{"compound": "hcp Tm", "space_group": "P63/mmc", "method": "r2SCAN+D4", "atomic volume [Å³ per atom]": 30.3, "observed": "volume = 30.10 Å³/atom (diffraction)"}
{"compound": "δ-YH2", "method": "LAK", "atomic volume [Å³ per atom]": 12.1, "observed": "volume = 12.02 Å³/atom (diffraction)"}
{"compound": "β-brass (CuZn)", "space_group": "Pm-3m, cubic", "method": "vdW-DF-cx", "atomic volume [Å³ per atom]": 12.4, "observed": "volume = 12.77 Å³/atom (diffraction)"}
{"compound": "sillenite-type Bi12TiO20", "method": "BLYP", "atomic volume [Å³ per atom]": 17.9, "observed": "volume = 16.09 Å³/atom (293 K, diffraction)"}
{"compound": "spinel HgIn2S4", "method": "optB88-vdW", "atomic volume [Å³ per atom]": 24.0, "observed": "volume = 22.57 Å³/atom (diffraction)"}
{"compound": "Th3P4-type La3S4", "method": "PBEsol", "atomic volume [Å³ per atom]": 22.8, "observed": "volume = 23.52 Å³/atom (diffraction)"}
{"compound": "fcc Ir", "space_group": "Fm-3m, cubic", "method": "BLYP", "atomic volume [Å³ per atom]": 15.2, "observed": "volume = 14.15 Å³/atom (diffraction)"}
{"compound": "D024 ZrPd3", "space_group": "P63/mmc, hexagonal", "method": "BLYP", "atomic volume [Å³ per atom]": 17.2, "observed": "volume = 15.74 Å³/atom (diffraction)"}
{"compound": "ordered scheelite-type Bi3FeMo2O12", "method": "r2SCAN+U", "atomic volume [Å³ per atom]": 13.8}
{"compound": "Tl2Cu2SnS4", "space_group": "Ibam", "method": "PBE", "atomic volume [Å³ per atom]": 23.8, "observed": "volume = 22.58 Å³/atom (175 K, diffraction)"}
{"compound": "omeiite (OsAs2)", "space_group": "Pnnm, orthorhombic", "method": "LDA", "atomic volume [Å³ per atom]": 16.5, "observed": "volume = 16.82 Å³/atom (diffraction)"}
{"compound": "Hg3AsS4Br", "space_group": "P63mc", "method": "BEEF-vdW", "atomic volume [Å³ per atom]": 28.5}